DFT results

DFT-HSE06 run on BN [P-6m2, #187] finished: calculated largest eigenvalue gap in the neighborhood of the Fermi level = 5.681 eV, calculated E_gap (HOMO-LUMO) = 5.681 eV [observed: optical gap = 6.04 eV (deep-UV cryogenic micro-photoluminescence of the exciton)]
DFT-PBEsol run on Hf3Si2 [P4/mbm, #127], yttrium-for-hafnium substitution (6-fold site), 1/18 substitution finished: D(E) averaged from about 0.4 eV below to about 0.4 eV above E_F = 0.668 states/eV per atom
rVV10 run on Pt5S4Se3Te3 [P3m1, #156], neutral tellurium vacancy defect (site 2 of 3), 45-site supercell (remark: doubtful: the average over energy may be far from the value at the Fermi level itself, and can even change the other way) finished: D(E) averaged from about 0.4 eV below to about 0.4 eV above E_F = 0.361 states/eV per atom
DFT-PBEsol run on D019 WIr3 [P63/mmc], Ni substituting for Ir, 1 in 18 finished: energy of substitution = 0.50 eV
DFT-PBEsol run on HfCo4Ag [F-43m], Cu substituting for Ag, 1 in 4 finished: energy of substitution = -0.15 eV
MACE-MPA-0 (machine-learned potential) run on La4Ni8AgAuSb6 [I-42m, #121] finished: highest phonon frequency at q = 0 for the cell used in the calculation = 214.7 cm^-1, E_mix (ref. La2Ni4AuSb3 and La2Ni4AgSb3, both P-4m2) = 0.028 meV/atom
MGGAC run on elpasolite Cs2NaUCl6, bromine-for-chlorine substitution, 1/18 substitution finished: calculated largest eigenvalue gap in the neighborhood of the Fermi level = 2.599 eV
mBEEF run on Cs3RbPd2H8 [P-4, #81] finished: V/N = 24.9 A^3/atom
DFT-PBEsol run on Mg2InVO6 [R3, #146] finished: unit cell dimension a = 5.165 Å, lattice parameter c = 13.79 Å
DFT-PBEsol run on Ga2S2Te(010) surface [Cc, #9], 13.9 Å slab finished: calculated minimum direct band gap = 1.000 eV
r2SCAN+SOC run on ZrTa2N(100) surface [P4/nmm, #129], 9.9 Å slab finished: E_vac − E_F = 3.54 eV
r2SCAN+SOC run on Sc2Pt4AlSi3 [P-4m2, #115], neutral native scandium interstitial, 40-site supercell finished: D(E) averaged from about 0.4 eV below to about 0.4 eV above E_F = 0.474 states/eV per atom
DFT-r2SCAN run on elpasolite Cs2NaInBr6, neutral oxygen interstitial, 30-site supercell finished: maximum atomic displacement in the host lattice = 0.966 Å
PET-MAD-S 1.6 (machine-learned potential) run on GaAl3P2As2(11-20) surface [P3m1, #156], 9.8 Å slab finished: surface energy γ = 0.79 J/m2
DFT-PBEsol run on Ag2ZnSnS4 [I-42m] finished: V/N = 22.2 A^3/atom
DFT-r2SCAN run on TiW3 [Immm], (010) surface, 6.6 Å film finished: surface energy γ = 3.22 J/m2
DFT-PBEsol run on Ti2Nb2C3N [R-3m], (11-20) surface, 6.2 Å film finished: E_vac − E_F = 3.96 eV
DFT-r2SCAN run on GeSi2O6 [C2/c, #15] finished: closest atom–atom distance = 1.608 Å
DFT-r2SCAN run on Pd2Ni12Ge7 [P-6, #174], neutral palladium vacancy defect (site 1 of 2), 42-site supercell, all Δμ = 0 relative to the elemental phases finished: formation energy = 1.06 eV
DFT-r2SCAN run on Ca5MnSe6 [C2/m, #12] finished: largest local spin magnetic moment μ_spin = 4.635 μB
r2SCAN+D3(BJ) run on Mg3CdZn2S6 [Cm], Bi substituting for Mg (site 1 of 3), 1 in 9 finished: energy of substitution = 4.39 eV
DFT-HSE06 run on Cd2STe [Cm, #8] finished: calculated E_gap = 0.82 eV
r2SCAN-L run on Cd2SnO4 [Pbam], Si substituting for O (5-fold site), 1 in 16 (remark: doubtful: the moment doesn't fit the electron count, so bands are partly filled on this k-mesh) finished: calculated E_gap (HOMO-LUMO) = 0.000 eV
DFT (LDA) run on TiV2C2 [Immm, #71], nitrogen-for-carbon substitution, 7.14% N-doped finished: D(E) averaged from about 0.4 eV below to about 0.4 eV above E_F = 0.436 states/eV per atom